Calculated properties

When Sr$_{2}$SiSe$_{5}$ (Cm) (lattice fixed to that of Ba$_{2}$SiSe$_{5}$) is calculated with DFT (r2SCAN) (remark: without LO-TO splitting), the highest phonon wavenumber at q = 0 (without LO–TO splitting) is 454 1/cm.
When rhombohedral Sb (R-3m) (+1% biaxial strain in the (11-20) plane) is calculated with vdW-DF3-opt2 (remark: without LO-TO splitting), the highest phonon wavenumber at q = 0 (without LO–TO splitting) is 147 1/cm. In experiments on unstrained Sb (rhombohedral beta-antimony, R-3m), the highest zone-centre phonon is 150.1 cm⁻¹ (Raman microscopy).
We ran DFT (r2SCAN) on Pb$_{5}$Si$_{2}$C (Cmm2) (remark: without LO-TO splitting) and found that its highest phonon wavenumber at q = 0 (without LO–TO splitting) is 927 1/cm.
We ran SevenNet-l3i5 (machine-learned potential) on TiFe$_{2}$Sn (Fm$\bar{3}$m) (lattice fixed to that of TiRu$_{2}$Sn) (remark: without LO-TO splitting) and found that its highest phonon wavenumber at q = 0 (without LO–TO splitting) is 172 1/cm.
When scheelite GdVO$_{4}$ is calculated with DFT-PBEsol (remark: without LO-TO splitting), the highest phonon wavenumber at q = 0 (without LO–TO splitting) is 830 1/cm. Experiment gives it a highest zone-centre phonon of 830 cm⁻¹ (Raman).
When NiAlSb (F-43m) is calculated with PET-OMat-S (machine-learned potential) (remark: without LO-TO splitting), the highest phonon wavenumber at q = 0 (without LO–TO splitting) is 227 1/cm.
When CaZrBi2 (R-3m) (-1.2% uniaxial strain along [1-100]) is calculated with DFT-PBEsol (remark: without LO-TO splitting), the highest phonon wavenumber at q = 0 (without LO–TO splitting) is 184 1/cm.
We ran DFT-PBEsol on Sc$_{6}$AlN$_{7}$ (Immm) (remark: without LO-TO splitting) and found that its highest phonon wavenumber at q = 0 (without LO–TO splitting) is 688 1/cm.
When Y$_{2}$PtO$_{2}$ (I4/mmm) is calculated with SevenNet-l3i5 (machine-learned potential) (remark: without LO-TO splitting), the highest phonon wavenumber at q = 0 (without LO–TO splitting) is 534 1/cm.
We ran vdW-DF-C09 on hcp Ni (P63/mmc) (remark: without LO-TO splitting) and found that its highest phonon wavenumber at q = 0 (without LO–TO splitting) is 322 1/cm.
When rhombohedral BaTiO$_{3}$ (R3m) (+2.4% isotropic strain within the (0001) plane) is calculated with DFT (r2SCAN) (remark: without LO-TO splitting), the highest phonon wavenumber at q = 0 (without LO–TO splitting) is 540 1/cm. In experiments on unstrained BaTiO3 (R3m), the highest zone-centre phonon is 522 cm⁻¹ (single crystal, Raman scattering).
When Ti$_{4}$RuPd (P4/mmm) (-3% isotropic strain within the (001) plane) is calculated with HISS (remark: without LO-TO splitting), the highest phonon wavenumber at q = 0 (without LO–TO splitting) is 358 1/cm.
When Ga3BP4 (R3m) (+2% uniaxial strain along [0001]) is calculated with DFT-PBEsol (remark: without LO-TO splitting), the highest phonon wavenumber at q = 0 (without LO–TO splitting) is 696 1/cm.
We ran DFT-PBEsol on Ag$_{5}$Sn (R32) (+1.2% isotropic strain within the (10$\bar{1}$0) plane) (remark: without LO-TO splitting) and found that its highest phonon wavenumber at q = 0 (without LO–TO splitting) is 158 1/cm.
When Mg$_{2}$RuGa$_{3}$ (R$\bar{3}$m) (-3% isotropic strain within the (0001) plane) is calculated with DFT (r2SCAN) (remark: without LO-TO splitting), the highest phonon wavenumber at q = 0 (without LO–TO splitting) is 341 1/cm.
When BaHfBi$_{2}$ (R$\bar{3}$m) (+2% biaxial strain parallel to (0001), zero out-of-plane strain) is calculated with hybrid DFT (HSE06) (remark: without LO-TO splitting), the highest phonon wavenumber at q = 0 (without LO–TO splitting) is 120 1/cm.
When Lu$_{2}$Pt$_{2}$Al (Immm) is calculated with SevenNet-l3i5 (machine-learned potential) (remark: without LO-TO splitting), the highest phonon wavenumber at q = 0 (without LO–TO splitting) is 303 1/cm.
When FrPtF$_{6}$ (R$\bar{3}$m) is calculated with DFT-PBEsol (remark: without LO-TO splitting), the highest phonon wavenumber at q = 0 (without LO–TO splitting) is 624 1/cm.
We ran DFT-PBEsol on LuZrPSe (R3m) (remark: without LO-TO splitting) and found that its highest phonon wavenumber at q = 0 (without LO–TO splitting) is 368 1/cm.
When ordered W$_{0.75}$Mo$_{0.25}$ (Pm$\bar{3}$n) is calculated with DFT (r2SCAN) (remark: without LO-TO splitting), the highest phonon wavenumber at q = 0 (without LO–TO splitting) is 249 1/cm.
When ordered Ga$_{0.25}$Al$_{0.75}$P$_{0.75}$Sb$_{0.25}$ (Cm) is calculated with HISS (remark: without LO-TO splitting), the highest phonon wavenumber at q = 0 (without LO–TO splitting) is 437 1/cm.
We ran GFN1-xTB (tight binding) on SnCGeSi5 (Pmm2) (+2.25% shear strain between [001] and [010]) (remark: without LO-TO splitting) and found that its highest phonon wavenumber at q = 0 (without LO–TO splitting) is 602 1/cm.
When BaNi$_{2}$P$_{2}$ (I4/mmm) (+2.4% isotropic strain within the (001) plane) is calculated with CHGNet 0.3.0 (machine-learned potential) (remark: without LO-TO splitting), the highest phonon wavenumber at q = 0 (without LO–TO splitting) is 254 1/cm.
We ran PBEsol+D3(BJ) on LiLa$_{2}$CuO$_{2}$Se$_{2}$ (P$\bar{4}$m2) (remark: without LO-TO splitting) and found that its highest phonon wavenumber at q = 0 (without LO–TO splitting) is 472 1/cm.
We ran r2SCAN+D3(BJ) on TaPtS$_{3}$Se (P3m1) (remark: without LO-TO splitting) and found that its highest phonon wavenumber at q = 0 (without LO–TO splitting) is 360 1/cm.
When CS$_{14}$ (R$\bar{3}$m) (pressurized to 1.5 GPa) is calculated with HSE06+D3 (remark: without LO-TO splitting), the highest phonon wavenumber at q = 0 (without LO–TO splitting) is 1566 1/cm.
We ran DFT-PBEsol on Zn2PbO4 (Fd-3m) (on the lattice of Ni2PbO4) (remark: without LO-TO splitting) and found that its highest phonon wavenumber at q = 0 (without LO–TO splitting) is 640 1/cm.
When CN (Pnnm) is calculated with B3LYP (remark: without LO-TO splitting), the highest phonon wavenumber at q = 0 (without LO–TO splitting) is 1360 1/cm. Measurements on CN (Pbca) find a highest zone-centre phonon of 2340 cm⁻¹ (20 K, Raman spectroscopy).
We ran r2SCAN+D3(BJ) on YHBrI (P63mc) (at 2 GPa) (remark: without LO-TO splitting) and found that its highest phonon wavenumber at q = 0 (without LO–TO splitting) is 1067 1/cm.
We ran DFT (LDA) on CaSnSSe (Pmm2) (remark: without LO-TO splitting) and found that its highest phonon wavenumber at q = 0 (without LO–TO splitting) is 212 1/cm.
We ran PET-OMat-S (machine-learned potential) on NaBaSb (P4/nmm) (remark: without LO-TO splitting) and found that its highest phonon wavenumber at q = 0 (without LO–TO splitting) is 174 1/cm.
We ran vdW-DF-cx on Sr$_{2}$YAgSe$_{4}$ (P2/m) (remark: without LO-TO splitting) and found that its highest phonon wavenumber at q = 0 (without LO–TO splitting) is 197 1/cm.